- calcium nickel antimonide CaNi4Sb2 (R-3m): HSE06 hybrid DFT volume 17.0 Å³ per atom
- tin gallium chloride SnGaCl5 (Immm): DFT (PBEsol) volume 27.5 Å³ per atom
- BaCa2NP (P4/mmm), at a pressure of 1.5 GPa: HSE06 hybrid DFT volume 23.9 Å³ per atom
- sodium bismuth sulfide NaBiS2 (P4/mmm): DFT (PBEsol) volume 22.4 Å³ per atom
- hafnium nickel antimonide HfNi2Sb (Fm-3m): SevenNet-0 (machine-learned potential) volume 15.4 Å³ per atom
- Zn2V3MnO8 (R-3m), -0.75% biaxial strain in the (0001) plane: DFT (PBEsol) volume 10.3 Å³ per atom
- Mn-Pd-Ag compound MnPd2Ag (P4/mmm), at a pressure of 16 GPa: DFT (PBEsol) volume 13.7 Å³ per atom
- VRuFe2 (P4/mmm): PET-OMat-S (machine-learned potential) volume 12.2 Å³ per atom
- HfZr2PdNi3Sb4 (Pm), biaxially strained by +0.8% in the (001) plane: r2SCAN meta-GGA volume 19.5 Å³ per atom
- calcium titanium lead oxide CaTiPb2O6 (P4mm): DFT (PBEsol) volume 13.9 Å³ per atom
- Au5ScS4 (P-1): DFT (PBEsol) volume 20.4 Å³ per atom
- hafnium tantalum nickel silicide Hf2TaNiSi4 (Pmm2): r2SCAN meta-GGA volume 15.5 Å³ per atom
- Nb-Au compound Nb3Au2 (I4/mmm), +1.5% axial strain in the [001] direction: OFR2 volume 17.4 Å³ per atom; vs measured: unstrained Nb3Au2 (I4/mmm): volume 17.34 Å³/atom (diffraction)
- hafnium molybdenum nitride Hf3MoN3 (R3m), at a pressure of 1.5 GPa: DFT (PBEsol) volume 12.4 Å³ per atom
- Rh-Al compound Rh2Al3 (I4/mmm): DFT (PBEsol) volume 13.7 Å³ per atom
- TiP2O6F2 (P-3): rev-vdW-DF2 volume 13.1 Å³ per atom
- lithium ytterbium copper phosphide LiYbCu2P2 (P-3m1): PET-OMat-S (machine-learned potential) volume 14.7 Å³ per atom
- MgCu5S5Se (P3m1): DFT-LDA volume 17.9 Å³ per atom
- zinc sulfide ZnS (P63mc), biaxially strained by +3% in the (0001) plane: PET-OMat-S (machine-learned potential) volume 21.1 Å³ per atom; vs measured: unstrained ZnS (16-layer polytype, P63mc): volume 19.78 Å³/atom (diffraction)
- V-Co-Ga compound VCo2Ga (P4/mmm), P4/mmm site ordering, fraction of unlike pairs = 67%: DFT (PBEsol) volume 11.5 Å³ per atom; vs measured: VCo2Ga (Fm-3m): volume 12.08 Å³/atom (diffraction)
- Br (C2/m), at a pressure of 4 GPa: r2SCAN+rVV10 volume 26.7 Å³ per atom; vs measured: Br (Cmce) at ambient pressure: volume 32.25 Å³/atom (80 K, diffraction)
- wolframite-type NiWO4, at a pressure of 6 GPa: r2SCAN meta-GGA volume 10.3 Å³ per atom; vs measured: NiWO4 (P2/c) at ambient pressure: volume 10.65 Å³/atom (diffraction)
- hexagonal ZrO, biaxially strained by +1.5% in the (0001) plane: r2SCAN meta-GGA volume 13.1 Å³ per atom; vs measured: unstrained ZrO (Fm-3m): volume 12.33 Å³/atom (diffraction)
- Sc-Pb compound Sc2Pb (P4/nmm): r2SCAN meta-GGA volume 24.5 Å³ per atom
- La4Sc4Ge4CN (Cmmm), +2.4% axial strain in the [100] direction: DFT (PBEsol) volume 22.2 Å³ per atom
- C12H4I4O2S4 (P-1), biaxially strained by -0.5% in the (100) plane: r2SCAN+rVV10 volume 16.5 Å³ per atom; vs measured: unstrained C12H4I4O2S4 (P-1): volume 17.76 Å³/atom (300 K, diffraction)
- Ag9Li (P4/m): r2SCAN meta-GGA volume 17.0 Å³ per atom
- SrCa3Pt2Pd (R3m), R3m order with 50% unlike pairs: PET-OMat-S (machine-learned potential) volume 25.6 Å³ per atom
- hafnium vanadium tin sulfide HfV2SnS8 (P2/m), FM ordering: rVV10 volume 20.6 Å³ per atom
- ZrFeOs2B2 (Cmmm), spins parallel: DFT-LDA volume 11.8 Å³ per atom
- C22H18N4O6S2 (P21/c), +1.5% axial strain in the [100] direction: r2SCAN+D3(BJ)-ATM volume 10.0 Å³ per atom; vs measured: unstrained C22H18N4O6S2 (P21/c): volume 9.99 Å³/atom (123 K, diffraction)
- Co2NiGe (P4/mmm): DFT-LDA (remark: doubtful: it relaxed to a cell whose proportions differ from the given one's by over 8%) volume 10.5 Å³ per atom